HSE06 gives GeTi (space group Immm, No. 71) a volume of 17.6 Å³/atom. PBEsol+U gives F6MnRb2Ta (space group Fm-3m, No. 225) a volume of 15.7 Å³/atom. LDA predicts that ordered CdSiP0.5Sb0.5As (space group C2, No. 5) has a volume of 23.8 Å³/atom. revTPSS predicts that AsGeNa (space group P63mc, No. 186) has a volume of 23.6 Å³/atom. PET-OMAD-S (machine-learned potential) gives AgAlS2 (space group P3m1, No. 156) (-0.75% biaxial strain in the (11-20) plane) a volume of 17.7 Å³/atom. Measurements on unstrained AgAlS2 (P3m1) find a volume of 18.14 Å³/atom (diffraction). HISS predicts that In2NZn6 (space group Fm-3m, No. 225) has a volume of 15.9 Å³/atom. r2SCAN gives 27R-CSi (space group R3m, No. 160) (+1.5% uniaxial strain along [1-100]) a volume of 10.4 Å³/atom. In the lab, unstrained CSi (27-layer polytype, R3m) shows a volume of 10.34 Å³/atom (diffraction). MACE-MPA-0 (machine-learned potential) gives AgBaGaZn2 (space group Imm2, No. 44) a volume of 23.4 Å³/atom. LDA predicts that ordered In0.8Ga0.2As0.2Sb0.8 (space group Imm2, No. 44) (-2.4% biaxial strain in the (001) plane) has a volume of 30.5 Å³/atom. r2SCAN+D3(BJ) predicts that InGaAl2O6 (space group R-3) (+1% uniaxial strain along [0001]) has a volume of 10.5 Å³/atom. BEEF-vdW predicts that AlCu4ZnZr2 (space group P-3m1, No. 164) has a volume of 15.8 Å³/atom. PET-OMAD-S+D3(BJ) (machine-learned potential) gives Ag2HgGeSe3Te (space group Cm) a volume of 25.5 Å³/atom. LDA gives ordered Ge0.25Si0.75 (space group Pmmn, No. 59) (+1.5% biaxial strain in the (001) plane) a volume of 20.7 Å³/atom. TM gives ordered RbGa0.5Al0.5O2 (space group I-4, No. 82) a volume of 15.8 Å³/atom. HSE06 gives Al5Sb3Te3 (space group Pmm2) a volume of 31.0 Å³/atom. PBEsol gives Fe2NaO4Tl (space group C2, No. 5) a volume of 17.5 Å³/atom.